How well do first-principles methods describe L10 PdZn (P4/mmm)?

Volume: calculated: WC 13.74 Å³/atom; r2SCAN meta-GGA 13.92 Å³/atom; RPBE 14.83 Å³/atom; rVV10 14.79 Å³/atom; GGA-PBEsol 13.73 Å³/atom; PET-MAD-S 1.6 (machine-learned potential) 13.94 Å³/atom; MACE-MPA-0 (machine-learned potential) 14.46 Å³/atom; DFT-LDA 13.19 Å³/atom; r²SCAN+rVV10 13.74 Å³/atom; MS2 13.73 Å³/atom; PW91 14.31 Å³/atom; PET-OMat-S (machine-learned potential) 14.46 Å³/atom; GGA-PBE 14.43 Å³/atom; PET-OMAD-S (machine-learned potential) 13.7 Å³/atom | lab: 14.06 Å³/atom (diffraction)
Lattice constant c: calculated: GGA-PBE 3.409 Å; GGA-PBEsol 3.342 Å | lab: 3.346 Å (diffraction)
Lattice constant a: calculated: GGA-PBE 2.912 Å; GGA-PBEsol 2.865 Å | lab: 2.899 Å (diffraction)